Calculated properties

| Compound | Symmetry | Case | Theory | Result | experiment |
|---|---|---|---|---|---|
| LaSn₂ | Cmmm | compare: mixture | PBEsol | volume calculated with the PBEsol functional 27.89 Å3/atom; PBEsol formation energy -0.717 eV atom⁻¹ | - |
| Fe3Al2Si3 | P-1 | compare: elements | PBEsol | volume calculated with the PBEsol functional 11.94 Å3/atom; PBEsol formation energy -0.557 eV atom⁻¹ | volume 12.54 Å³/atom (293 K, diffraction) |
| TiSn₂O₄ | P4₂/mbc | compare: mixture | PBEsol | volume calculated with the PBEsol functional 15.16 Å3/atom; PBEsol formation energy -2.089 eV atom⁻¹ | - |
| La₂Pd₂Ge | C2/c | compare: mixture | PBEsol | volume calculated with the PBEsol functional 21.82 Å3/atom; PBEsol formation energy -0.866 eV atom⁻¹ | - |
| CaAu₂ | Imma | compare: elements | PBEsol | volume calculated with the PBEsol functional 21.75 Å3/atom; PBEsol formation energy -0.679 eV atom⁻¹ | volume 21.88 Å³/atom (diffraction) |
| La3SiN | Pnma | compare: mixture | PBEsol | volume calculated with the PBEsol functional 24.17 Å3/atom; PBEsol formation energy -0.887 eV atom⁻¹; largest magnetic moment on any atom in GGA-PBEsol 0.00 μ_B | - |
| MgPt₅ | Cmmm | compare: elements | PBEsol | volume calculated with the PBEsol functional 14.97 Å3/atom; PBEsol formation energy -0.396 eV atom⁻¹ | - |
| ordered Hf₀.₅Zr₀.₅N | R3̄m | compare: structure | PBEsol | volume calculated with the PBEsol functional 11.60 Å3/atom; PBEsol formation energy -1.913 eV atom⁻¹ | - |
| Ni₃Si₄ | R3̄m | compare: mixture | PBEsol | volume calculated with the PBEsol functional 12.70 Å3/atom; PBEsol formation energy -0.479 eV atom⁻¹ | - |
| Hf₄NiRh | F4̄3m | compare: elements | PBEsol | volume calculated with the PBEsol functional 18.16 Å3/atom; PBEsol formation energy -0.468 eV atom⁻¹ | - |
| Ti4Rh4SnSb3 | P-43m | compare: mixture | PBEsol | volume calculated with the PBEsol functional 18.70 Å3/atom; PBEsol formation energy -0.770 eV atom⁻¹ | - |
| ZrNbC₂ | R3̄m | compare: elements | PBEsol | volume calculated with the PBEsol functional 11.79 Å3/atom; PBEsol formation energy -0.797 eV atom⁻¹ | - |